Calculations on TlBr [F-43m] (on the lattice of TlCl) with revPBE yield a calculated lowest direct bandgap of 2.995 eV. Measurements on unstrained TlBr (Pm-3m) find a smallest direct gap of 3.02 eV.
Calculations on HfSi5N8 [Pm] (+3.6% biaxial strain in the (001) plane, other dimensions held) with HSE06@PBE yield a calculated lowest direct bandgap of 4.344 eV.
With HSE06@PBE, we obtain for H2PbAlO2F3 [P-1] a calculated lowest direct bandgap of 6.031 eV.
With HSE06@PBE, we obtain for LaPb2TaO6 (lanthanum lead tantalum oxide) [R-3] (+3.6% shear strain between [11-20] and [0001]) a calculated lowest direct bandgap of 3.891 eV.
With HSE06@PBE, we obtain for demicheleite-(Cl) (bismuth sulfide chloride) [Pnma] a calculated lowest direct bandgap of 2.515 eV. Measurements on BiSCl (Pnma) find a band gap of 1.89 eV (SbSI type).
With WC, we obtain for NaBiTi2O6 (NBT) [P4/mmm] a calculated lowest direct bandgap of 2.286 eV. Experiment gives Na0.5Bi0.5TiO3 (alloy, R3c) an optical gap of 3.03 eV (ceramic, UV-visible).
Calculations on GeSiO4 [F-43m] with DFT-HSE06 yield a calculated lowest direct bandgap of 6.207 eV.
With DFT-HSE06, we obtain for rhombohedral barium titanium oxide (+1% biaxial strain in the (0001) plane) a calculated lowest direct bandgap of 4.283 eV. When unstrained BaTiO3 (P4mm) is measured, the smallest direct gap is 3.05 eV (298 K, optical absorption).
Calculations on HfTi3O8 (hafnium titanium oxide) [Pm] (-2% biaxial strain in the (001) plane) with DFT-PBEsol yield a calculated lowest direct bandgap of 3.267 eV.
With DFT-PBE, we obtain for rock-salt potassium bromide [Fm-3m] a calculated lowest direct bandgap of 4.429 eV. When it is measured, the band gap is 7.4 eV.
With DFT (LDA), we obtain for MgZnIn4O8 (magnesium zinc indium oxide) [F-43m] a calculated lowest direct bandgap of 1.562 eV.
With HSE06@PBE, we obtain for SiO2 (silicon dioxide) [P6_222] (+1% uniaxial strain along [1-100]) a calculated lowest direct bandgap of 7.737 eV. As measured, unstrained SiO2 (P42/mnm) has an optical gap of 8.75 eV (single crystal, 290 K, optical absorption threshold).
With DFT-PBEsol, we obtain for Al3GaO6 (aluminum gallium oxide) [R3] a calculated lowest direct bandgap of 4.860 eV. In experiments on Al3GaO6 (alloy, R-3c), the band gap is 7.88 eV (film, XPS energy-loss onset).
With GFN1-xTB (tight binding), we obtain for SnSi7C8 [Pm] a calculated lowest direct bandgap of 2.144 eV.
With HSE06@PBE, we obtain for thortveitite-type magnesium pyroarsenate (+1.6% uniaxial strain along [100]) a calculated lowest direct bandgap of 5.126 eV.
With DFT-r2SCAN, we obtain for GaAl2Sb2As [Cm] a calculated lowest direct bandgap of 0.750 eV.
Calculations on α-caesium lead iodide [Pm-3m] (at 4 GPa) with GW (G0W0@PBE) yield a calculated lowest direct bandgap of 1.316 eV.
With HSE06@PBE, we obtain for LaBiS3 (lanthanum bismuth sulfide) [P3m1] (on the lattice of LaYS3) a calculated lowest direct bandgap of 2.159 eV.
With HSE06@PBE, we obtain for quartz-type gallium orthoarsenate a calculated lowest direct bandgap of 4.989 eV.
Calculations on AgSeVO5 [Pbcm] (+1.5% biaxial strain in the (100) plane) with DFT-PBEsol yield a calculated lowest direct bandgap of 0.370 eV.
With DFT-HSE06, we obtain for ZnCdTe2 (zinc cadmium telluride) [R3m] (+2.25% biaxial strain in the (0001) plane) a calculated lowest direct bandgap of 1.377 eV.
With DFT-PBEsol, we obtain for Mg2CdZn3O6 (magnesium cadmium zinc oxide) [R3] (+2.4% uniaxial strain along [0001], other dimensions held) a calculated lowest direct bandgap of 1.125 eV.
Calculations on zinc-blende GaSb [F-43m] (at 2 GPa) with DFT-HSE06 yield a calculated lowest direct bandgap of 1.073 eV. In the lab, GaSb (zinc-blende, F-43m) at ambient pressure shows a band gap of 0.68 eV (direct).
Calculations on Cs2PbGeI6 [P4/mmm] with DFT-HSE06 yield a calculated lowest direct bandgap of 1.457 eV.
With SCAN, we obtain for BaSnZr2O6 (barium tin zirconium oxide) [P4/mmm] a calculated lowest direct bandgap of 3.270 eV.
Calculations on β-silicon nitride (-2% biaxial strain in the (10-10) plane) with GFN1-xTB (tight binding) yield a calculated lowest direct bandgap of 5.083 eV. Experimentally, unstrained Si3N4 (γ, spinel, Fd-3m) has a band gap of 5.05 eV.
With DFT (LDA), we obtain for GeSn2N4 [I-42d] a calculated lowest direct bandgap of 0.737 eV.
Calculations on B3 aluminium phosphide (-0.75% uniaxial strain along [001]) with DFT-HSE06 yield a calculated lowest direct bandgap of 4.328 eV. Experiment gives unstrained AlP (zincblende, F-43m) a smallest direct gap of 3.62 eV (300 K, excitonic gap, photoluminescence).
Calculations on wurtzite CdTe [P63mc] with HSE06@PBE yield a calculated lowest direct bandgap of 1.482 eV. Experimentally, CdTe (P63mc) has a band gap of 1.47 eV (film, UV-Vis absorption).
Calculations on SrMg2PAs [P4mm] with DFT-PBEsol yield a calculated lowest direct bandgap of 1.629 eV.
With DFT-r2SCAN, we obtain for cubic LaAlO3 [Pm-3m] a calculated lowest direct bandgap of 4.108 eV. Experimentally, LaAlO3 (R-3c) has a band gap of 5.6 eV (single crystal, optical measurement).
With DFT-HSE06, we obtain for BaSr2Ti3O9 (barium strontium titanium oxide) [P-3m1] (+2% biaxial strain in the (11-20) plane, other dimensions held) a calculated lowest direct bandgap of 3.395 eV.